* orthorhombic Cr2Mo3O12: r²SCAN+U density 3.55 g/cm³, energy above competing phases -21 meV/atom
* S4Sb3Ti2 (P-1, triclinic): r²SCAN+D4 energy of formation -0.99 eV/atom
* NaY3N3 (P4/mmm): r2SCAN volume 17.1 Å³/atom
* GdLiMg7O16Sr7 (Pm, monoclinic): r2SCAN density 4.79 g/cm³, energy above competing phases 91 meV/atom, cohesive energy 5.26 eV/atom
* LiO3V (Pnma, orthorhombic): r2SCAN shear modulus 30 GPa, Young's modulus 77 GPa
* Ir2SnTeTi2 (I-42d, tetragonal): DD-r²SCANH with spin-orbit coupling excess of the least direct gap over the band gap by DD-r2SCANH 0.00 eV
* Ba2SiO4 (P63): r2SCAN energy of formation -3.23 eV/atom; vs experiment: Ba2SiO4 (Pnma): formation enthalpy -544.8 kcal/mol
* Ir4Re3 (P6_3/m, hexagonal): r2SCAN bulk modulus 396 GPa
* CdO7Sn3 (P-1, triclinic): HSE06 calculated least direct gap 2.63 eV, calculated band gap with spin-orbit coupling 2.49 eV
* ordered Hf0.5Ti0.5NbC2 (Cmmm, orthorhombic): r2SCAN net moment 0.00 μB/atom
* Ga2S3 (Iba2): r2SCAN bulk modulus 29 GPa; vs experiment: Ga2S3 (Cc): bulk modulus 47 GPa (powder, high-pressure X-ray diffraction)
* Mn13PbS13Se (P1, triclinic): HSE06 largest atomic moment 4.45 μB, magnetisation 0.00 T, lead of parallel spins over the best other order -55 meV per magnetic atom
* LaCu3 (Pmma): r²SCAN+rVV10 energy of formation -0.14 eV/atom
* TlV8Se14S2 (P2/m), (001) surface: r2SCAN surface energy 0.04 J/m2
* MoNa2O4(100) surface (Fd-3m, cubic), on: anion: r2SCAN adsorption energy of H on an anion 0.93 eV
* Al2GeNi3 (P-3m1, trigonal): r2SCAN bulk modulus 177 GPa
* LaVO3 (Pnma): HSE06 (on a learned potential's structures, which DFT didn't relax again where its forces were small, with any size correction from that potential's own relaxations, and in HSE06's lattice) (remark: here with no correction for the supercell's size) migration barrier for interstitial H in all three directions, by HSE06 0.48 eV
* BNi8Pt8 (Amm2, orthorhombic): r2SCAN net moment 0.53 μB/atom
* Bi7CaLa7O32Te (P2, monoclinic): r2SCAN bulk modulus 117 GPa
* ordered ThMg0.5Zn0.5AsN (P-4m2, tetragonal): r²SCANh net moment 0.00 μB/atom
* AlAu(110) surface (Pnma, orthorhombic): LDA surface energy 1.32 J/m2
* AlLi4Mg2Mn2O12Sc3 (C2, monoclinic), compare: mixture: BEEF-vdW against the same mixture relaxed again energy in BEEF-vdW above the mixture of its competing phases 41 meV per atom
* As2BeGe(010) surface (Pca2_1, orthorhombic): r2SCAN surface energy 0.83 J/m2
* D024 HfPd3(20-21) surface (P6_3/mmc, hexagonal): r2SCAN surface energy 2.06 J/m2